Simulation summary

Compound	Symmetry	System	experiment	Theory	Remark	Result
scacchite (Cl2Mn)	-	-	-	rVV10	-	computed band gap 1.9 eV
Pb3Bi2S6	Cmcm	-	-	r²SCAN0	it relaxed far from the starting structure	formation energy -0.5 eV/atom
Br3Mo	Pmmn, no. 59	-	-	BEEF-vdW	in its own antiferromagnetic order	net magnetic moment 0.0 μB/atom
Ag2Cs2S4Ti	P42/mcm, no. 132	on the r2SCAN+rVV10 structure	band gap 2.44 eV (optical absorption)	DD-RSH-CAM with spin-orbit coupling	-	computed band gap 3.3 eV
Cs2HgSe8Sn3	P212121, no. 19	-	-	PBE+D3	-	formation energy -0.6 eV/atom
α-Cd3P2	P42/nmc	on the r2SCAN structure	band gap 0.55 eV (bulk)	LAK	-	computed band gap 0.8 eV
chalcopyrite As2CdGe	I-42d, no. 122	-	shear modulus 29.5 GPa, Young's modulus 74 GPa, Poisson's ratio 0.32, C11 94.5 GPa (chalcopyrite, single crystal, 290 K, ultrasonic wave velocity), C12 59.6 GPa (chalcopyrite, single crystal, 290 K, ultrasonic wave velocity), C13 59.7 GPa (chalcopyrite, single crystal, 290 K, ultrasonic wave velocity)	revPBE	-	isotropic shear modulus 26.3 GPa; isotropic Young's modulus 66.8 GPa; isotropic Poisson's ratio 0.270; elastic constant C11 74.7 GPa; elastic constant C12 35.6 GPa; elastic constant C13 37.3 GPa
BiSeI	Pnma	-	a = 8.707, b = 4.22, c = 10.584 Å (on the paper's own axes)	rev-vdW-DF2	-	lattice constant a 8.749 Å; lattice constant b 4.233 Å; lattice constant c 10.678 Å